Simulation summary

According to r2SCAN+D3(BJ), the Au<sub>Cu</sub> defect in orthorhombic Cu1 Mg1 O4 Pd1 (space group No. 74) (1 out of 4) (remark: doubtful: the moment doesn't fit the electron count, so bands are partly filled on this k-mesh) has a calculated maximum gap around the Fermi energy of 0.358 eV and a calculated energy gap between occupied and unoccupied states of 0.000 eV. According to SCAN+rVV10, Ra2ScCuO4 (space group P4/mmm) has a calculated maximum gap around the Fermi energy of 2.608 eV and a calculated energy gap between occupied and unoccupied states of 2.608 eV. At the r2SCAN meta-GGA level, Sb substituting for P in LiAuP2 (space group C2/m) (5% Sb) shows a calculated maximum gap around the Fermi energy of 0.393 eV and a calculated energy gap between occupied and unoccupied states of 0.393 eV. According to HSE06 hybrid DFT, the P<sub>Se</sub> defect (site 4 of 4) in rhombohedral Mo1 Se4 W1 (space group No. 160) (1 out of 16) has a calculated maximum gap around the Fermi energy of 0.818 eV and a calculated energy gap between occupied and unoccupied states of 0.000 eV. As measured, Mo0.5W0.5Se2 (monolayer, P63/mmc) has an optical gap of 1.63 eV (monolayer, 12 K, photoluminescence). According to HSE06 hybrid DFT, the C<sub>Ge</sub> defect (site 3 of 5) in trigonal Ge5 Si11 (space group No. 156) (1 out of 20) has a calculated maximum gap around the Fermi energy of 0.404 eV and a calculated energy gap between occupied and unoccupied states of 0.404 eV. At the HSE06 hybrid DFT level, the neutral V<sub>Zr</sub> defect in cubic O6 Ra2 Sn1 Zr1 (space group No. 225) (cell size N<sub>atoms</sub> = 40) (remark: doubtful) shows a calculated maximum gap around the Fermi energy of 4.593 eV. At the HSE12 level, monoclinic Ga3 In9 Sb1 Se11 (space group No. 8) (near configuration) shows a calculated maximum gap around the Fermi energy of 1.272 eV and a calculated energy gap between occupied and unoccupied states of 1.272 eV. At the DD-r2SCANH level, the Fe<sub>Al</sub> defect in β-AgAlO<sub>2</sub> (1 out of 8) shows a calculated maximum gap around the Fermi energy of 3.437 eV, a calculated energy gap between occupied and unoccupied states of 3.437 eV, a total magnetic moment per cell of 5 μ_B and a maximum local spin moment of 4.066 μ_B. Measurements on AgAlO2 (Pna21) find an optical gap of 2.8 eV (give or take 0.1, at an unstated temperature, by diffuse reflectance, on a powder). At the M05 level, the N<sub>O</sub> defect (site 2 of 4) in monoclinic O4 S1 Te1 (space group No. 9) (1 out of 16) shows a calculated maximum gap around the Fermi energy of 2.672 eV, a calculated energy gap between occupied and unoccupied states of 2.672 eV, a total magnetic moment per cell of 1 μ_B and a maximum local spin moment of 0.211 μ_B. According to WC, As substituting for Si in sillimanite (Al2SiO5) (space group Pnma) (1 in 4) has a calculated maximum gap around the Fermi energy of 2.069 eV and a calculated energy gap between occupied and unoccupied states of 0.215 eV. In the lab, undoped Al2SiO5 (Pnma) shows a band gap of 9.1 eV (single crystal, XPS valence edge plus core-level electron energy loss onset). At the HSE06 hybrid DFT level, the S<sub>Cr</sub> defect in monoclinic Cr2 K2 O7 (space group No. 15) (1 out of 8) shows a calculated maximum gap around the Fermi energy of 4.147 eV and a calculated energy gap between occupied and unoccupied states of 4.147 eV. At the HSE06 hybrid DFT level, the As<sub>Mg</sub> defect in pyrite-type MgO<sub>2</sub> (1 out of 16) (remark: doubtful: the run may have ended in a false, metastable or unconverged electronic or spin state) shows a calculated maximum gap around the Fermi energy of 2.967 eV and a calculated energy gap between occupied and unoccupied states of 0.000 eV. Measurements on MgO2 (Pa-3) find an optical gap of 4.41 eV (nanostructure, UV-Vis absorption). According to DFT (PBEsol), the Pd<sub>Sn</sub> defect in alpha-SnS (1 out of 16) (remark: doubtful) has a calculated maximum gap around the Fermi energy of 0.201 eV. In experiments on undoped SnS (orthorhombic, Pnma), the band gap is 1.07 eV (ceramic). At the r2SCAN+rVV10 level, a neutral Sn-on-Si antisite (4-fold site) in Sn3GeSi2N8 (space group R3m) (28-atom cell) shows a calculated maximum gap around the Fermi energy of 1.581 eV and a calculated energy gap between occupied and unoccupied states of 1.581 eV. According to DD-r2SCANH, the Te<sub>Zn</sub> defect in kesterite Cu<sub>2</sub>ZnSnS<sub>4</sub> (1 out of 4) has a calculated maximum gap around the Fermi energy of 1.027 eV and a calculated energy gap between occupied and unoccupied states of 1.027 eV. According to DD-RSH-CAM, orthorhombic Al3 As3 In2 Sb2 (space group No. 44) has a calculated maximum gap around the Fermi energy of 1.058 eV and a calculated energy gap between occupied and unoccupied states of 1.058 eV. At the HSE06 hybrid DFT level, monoclinic As4 Ga1 In3 (space group No. 6) shows a calculated maximum gap around the Fermi energy of 0.416 eV and a calculated energy gap between occupied and unoccupied states of 0.416 eV. Measurements on As4 Ga1 In3 (alloy, F-43m) find a band gap of 0.57 eV (13 K, photoluminescence). At the HSE06 hybrid DFT level, tetragonal Cd2 Se4 Sn1 (space group No. 82) shows a calculated maximum gap around the Fermi energy of 1.708 eV and a calculated energy gap between occupied and unoccupied states of 1.708 eV. According to HSE06 hybrid DFT, the P<sub>Te</sub> defect (site 1 of 7) in trigonal Cd8 Se1 Te7 (space group No. 156) (1 out of 21) (remark: doubtful) has a calculated maximum gap around the Fermi energy of 1.282 eV. At the HSE06 hybrid DFT level, Cu2ZnSiS2Te2 (space group Fmm2) shows a calculated maximum gap around the Fermi energy of 1.004 eV and a calculated energy gap between occupied and unoccupied states of 1.004 eV. At the r2SCAN meta-GGA level, Pb substituting for Al (next to 3 C) in Al6C3N2 (space group R-3m) (1 in 18) (remark: doubtful: the moment doesn't fit the electron count, so bands are partly filled on this k-mesh) shows a calculated maximum gap around the Fermi energy of 0.440 eV and a calculated energy gap between occupied and unoccupied states of 0.000 eV. According to RS-DDH, orthorhombic Ga2 S1 Se2 (space group No. 44) has a calculated maximum gap around the Fermi energy of 2.493 eV and a calculated energy gap between occupied and unoccupied states of 2.493 eV. According to DFT (PBEsol), the neutral V<sub>H</sub> defect (site 2 of 3) in triclinic H3 Li1 O6 Se2 (space group No. 1) (cell size N<sub>atoms</sub> = 72) (remark: doubtful: it relaxed to a cell whose proportions differ from the given one's by over 8%) has a calculated maximum gap around the Fermi energy of 3.859 eV and a calculated energy gap between occupied and unoccupied states of 0.399 eV. As measured, undoped H3 Li1 O6 Se2 (Pc) has an optical gap of 4.9 eV (single crystal, 298 K, approximate value, optical absorption edge). At the LDA+U level, the Na<sub>Rb</sub> defect in cubic perovskite RbUO<sub>3</sub> (1 out of 8) (remark: doubtful) shows a calculated maximum gap around the Fermi energy of 2.892 eV.